Ho2Cu2Sn (space group Cmmm) by DFT-HSE06 (remark: 4f levels left out) → calculated band gap E_g 0.0 eV
Mn2Nd2BaO7 (space group No. 139) by DFT-r2SCAN (remark: 4f levels left out) → calculated band gap E_g 0.0 eV
RhAl2 (space group Fd-3m) by DFT-r2SCAN → calculated band gap E_g 0.0 eV
BeMgSi2P4 (space group No. 82) by DFT-r2SCAN → calculated band gap E_g 1.6 eV
V3Zn2O8 (space group No. 186) by r²SCAN+U → calculated band gap E_g 0.9 eV
Ga3Sr6O (space group No. 36) by DFT-HSE06 → calculated band gap E_g 0.0 eV
Nd2S3 (space group Pnma) by HSE06+D3 (remark: 4f levels left out) → calculated band gap E_g 1.4 eV [measured: Nd2S3 (phase not stated): band gap = 2.7 eV]
YTeBr (space group Pmmn) by DFT-HSE06 → calculated band gap E_g 2.0 eV
MgBi2Te4 (space group No. 166) by evGW0 → calculated band gap E_g 1.3 eV
Ga2O3 (space group Cc) by GW (G0W0 from r²SCAN) → calculated band gap E_g 4.9 eV [measured: Ga2O3 (beta (monoclinic), C2/m): band gap = 4.7 eV (XPS O 1s energy loss)]
Zn3BeTe4 (space group P-43m) by DFT-r2SCAN → calculated band gap E_g 2.3 eV
MgZn3S4 (space group P-43m) by HSEsol → calculated band gap E_g 3.5 eV [measured: Zn0.75Mg0.25S (alloy, P63mc): band gap = 3.95 eV (film, 300 K, optical transmission)]
Ba2AgInO4 (space group P4/mmm) by DFT-HSE06 → calculated band gap E_g 2.5 eV
CrTbSe3 (space group No. 62) by DFT-HSE06 (remark: 4f levels left out) → calculated band gap E_g 0.8 eV
Sn7Ti3O20 (space group No. 65) by DFT-HSE06 → calculated band gap E_g 3.7 eV
AgCsP2O6 (space group No. 14) by DFT-HSE06 → calculated band gap E_g 4.8 eV
orthorhombic magnesium germanium nitride (space group No. 33), start: r²SCAN by GW (G0W0 from r²SCAN) → calculated band gap E_g 4.6 eV [measured: MgGeN2 (Pna21): band gap = 4.28 eV (film, optical transmittance)]
VHfO4 (space group No. 12) by DFT-HSE06 → calculated band gap E_g 3.2 eV
CdBe2Se3 (space group Cc) by GW (G0W0 from HSE06) → calculated band gap E_g 4.0 eV
Rb2K2OBr2 (space group I4/mmm) by DFT-HSE06 → calculated band gap E_g 2.1 eV
chalcopyrite zinc silicon arsenide (space group No. 122) by evGW0 → calculated band gap E_g 2.0 eV [measured: band gap = 1.75 eV]
FeCaOSe (space group No. 36) by DFT-HSE06 → calculated band gap E_g 3.0 eV [measured: band gap = 2.11 eV (polar orthorhombic layered polymorph (Cmc21), powder, diffuse reflectance UV-visible spectroscopy)]
CuCdF4 (space group I4/mcm) by DFT-HSE06 → calculated band gap E_g 5.5 eV
CsAsTeO6 (space group No. 149) by DFT-HSE06 → calculated band gap E_g 4.8 eV
ZrAg4Se4 (space group No. 121) by DFT-HSE06 → calculated band gap E_g 1.9 eV
ThB2C2 (space group No. 127) by DFT-r2SCAN → calculated band gap E_g 0.0 eV
defect chalcopyrite CdGa2Se4 (space group I-4) by DFT-HSE06 → calculated band gap E_g 2.4 eV [measured: band gap = 2.43 eV]
Al2AgLiSe4 (space group No. 82) by DFT-r2SCAN → calculated band gap E_g 2.6 eV
SrLi2Cl4 (space group No. 82) by DFT-HSE06 → calculated band gap E_g 6.7 eV
strontium magnesium pyrophosphate (space group No. 14) by DFT-HSE06 → calculated band gap E_g 7.4 eV
GaZnAgTe3 (space group No. 8) by G0W0 with spin-orbit coupling → calculated band gap E_g 1.0 eV
sapphire (alumina) by DFT-r2SCAN → calculated band gap E_g 7.2 eV [measured: band gap = 9.0 eV (sapphire)]